- Co3Ni2Si10 [C2/m, #12], Bi(Si) (site 5 of 5), on 1 of 30 sublattice sites: GGA-PBEsol length of lattice vector a 6.583 Å, b 3.798 Å, c lattice constant 15.74 Å, ⟨d⟩ from the doped site to its 4 NNs 2.482 Å, lattice volume change on a per-atom basis 2.931 %
- NbWMo2S8 [Pmm2, #25], Se(S) (site 4 of 4), on 1 of 16 sublattice sites: PBE+D3(BJ) length of lattice vector a 3.197 Å, b 12.01 Å, c lattice constant 5.543 Å, ⟨d⟩ from the doped site to its 3 NNs 2.548 Å, lattice volume change on a per-atom basis 1.004 %
- bismuth selenoiodide (BiSeI) [Pnma, #62]: PBE+D3(BJ) length of lattice vector a 8.658 Å, b 4.208 Å, c lattice constant 10.51 Å; vs lab value: a = 8.707, b = 4.22, c = 10.584 Å (on the paper's own axes)
- Sn2S3Se [Imm2, #44], Sb(Sn) (next to 4 S and 2 Se), on 1 of 8 sublattice sites: GGA-PBEsol length of lattice vector a 7.356 Å, b 7.472 Å, c lattice constant 10.47 Å, ⟨d⟩ from the doped site to its 6 NNs 2.671 Å, lattice volume change on a per-atom basis -0.019 %
- Zr2N [P42/mnm, #136], Sn(Zr), on 1 of 16 sublattice sites: r²SCAN length of lattice vector a 5.423 Å, c lattice constant 3.316 Å, ⟨d⟩ from the doped site to its 3 NNs 2.540 Å, lattice volume change on a per-atom basis 0.604 %
- GeSi2 [P-1]: r²SCAN length of lattice vector a 3.898 Å, b 6.753 Å, c lattice constant 10.30 Å
- D03 triiron silicide, As(Si), on 1 of 8 sublattice sites: GGA-PBEsol length of lattice vector a 5.543 Å, ⟨d⟩ from the doped site to its 8 NNs 2.409 Å, lattice volume change on a per-atom basis 0.635 %
- α-Ti [P63/mmc], V substituting for Ti, 1 in 36: GGA-PBEsol length of lattice vector a 2.892 Å, c lattice constant 4.591 Å, ⟨d⟩ from the doped site to its 12 NNs 2.836 Å, lattice volume change on a per-atom basis -0.613 %
- NbSiC2 [P63mc, #186]: GGA-PBE length of lattice vector a 3.206 Å, c lattice constant 11.14 Å
- 1T'-tantalum ditelluride [C2/m, #12]: r²SCAN+D3(BJ) length of lattice vector a 14.80 Å, b 3.662 Å, c lattice constant 9.443 Å, calculated density 9.104 g/cm³, mean NN distance 2.736 Å, β (conventional cell) 111.2 degrees; vs lab value: a = 14.76, b = 3.63, c = 9.32 Å (X-ray diffraction at room temperature, on the paper's own axes), density = 9.16 g/cm³ (monoclinic)
- trigonal tellurium [P3221, #154]: PBE+D3(BJ) (remark: doubtful: the k-mesh, or the interpolation on it, may be too coarse) length of lattice vector a 4.329 Å, c lattice constant 6.067 Å; vs lab value: a = 4.45, c = 5.88 Å (A8)
- Ni2AlBi [Pmn21, #31]: DFT-LDA length of lattice vector a 3.937 Å, b 5.981 Å, c lattice constant 5.088 Å, calculated density 9.795 g/cm³, mean NN distance 2.465 Å, mean interatomic distance between bismuth and its 15 nearest neighbouring atoms 3.054 Å
- GaAlSb2 [Pm, #6]: r²SCAN length of lattice vector a 7.548 Å, b 4.358 Å, c lattice constant 10.66 Å
- HfPdAl [F-43m, #216]: GGA-PBEsol length of lattice vector a 6.138 Å
- GaAl2N3 [P3m1, #156], C(N) (next to 4 Al), on 1 of 12 sublattice sites: GGA-PBEsol length of lattice vector a 3.136 Å, c lattice constant 7.710 Å, ⟨d⟩ from the doped site to its 4 NNs 1.960 Å, lattice volume change on a per-atom basis 1.502 %
- Hf4Zr2AlGa [Pmm2]: r²SCAN length of lattice vector a 3.146 Å, b 4.965 Å, c lattice constant 5.300 Å, calculated density 9.959 g/cm³, mean NN distance 3.013 Å, mean interatomic distance between aluminum and its 12 nearest neighbouring atoms 3.079 Å
- sidorenkite (Na3MnCPO7): GGA-PBEsol length of lattice vector a 5.145 Å, b 6.737 Å, c lattice constant 8.984 Å, calculated density 2.974 g/cm³, mean NN distance 1.695 Å, β (conventional cell) 90.30 degrees; vs lab value: a = 8.986, b = 6.736, c = 5.16 Å (300 K, powder X-ray diffraction, on the paper's own axes), density = 2.98 g/cm³ (sidorenkite, X-ray cell)
- zinc chloride (ZnCl2) [I-42d, #122]: GGA-PBEsol length of lattice vector a 5.485 Å, c lattice constant 10.05 Å; vs lab value: a = 5.4, c = 10.35 Å (α)
- HZO (HfZrO4) [I41/a, #88]: GGA-PBEsol length of lattice vector a 5.048 Å, c lattice constant 10.31 Å, calculated density 8.438 g/cm³, mean NN distance 2.060 Å
- Ba122 (BaFe2As2), (101)-cut slab, film thickness ~8 Å: GGA-PBE (remark: doubtful) length of lattice vector a 3.972 Å, b 13.26 Å, mean NN distance 2.489 Å, separation of the outermost nuclei along the surface normal 5.699 Å
- 1T-titanium diselenide [P-3m1, #164], Zr(Ti), on 1 of 9 sublattice sites: r²SCAN+D3(BJ) length of lattice vector a 3.566 Å, c lattice constant 6.057 Å, ⟨d⟩ from the doped site to its 6 NNs 2.649 Å, lattice volume change on a per-atom basis 2.029 %
- GaAlAs2 [P3m1], Zn substituting for Ga (site 3 of 3), 1 in 9: GGA-PBEsol length of lattice vector a 3.999 Å, c lattice constant 19.86 Å, ⟨d⟩ from the doped site to its 4 NNs 2.438 Å, lattice volume change on a per-atom basis -0.302 %
- Ga2NAs [P3m1]: GGA-PBEsol length of lattice vector a 3.586 Å, c lattice constant 11.90 Å, calculated density 5.720 g/cm³, mean NN distance 2.114 Å, closest atom–atom distance 1.947 Å
- In4TeSe2S [R3m, #160]: PBE+D3(BJ) length of lattice vector a 4.074 Å, c lattice constant 49.82 Å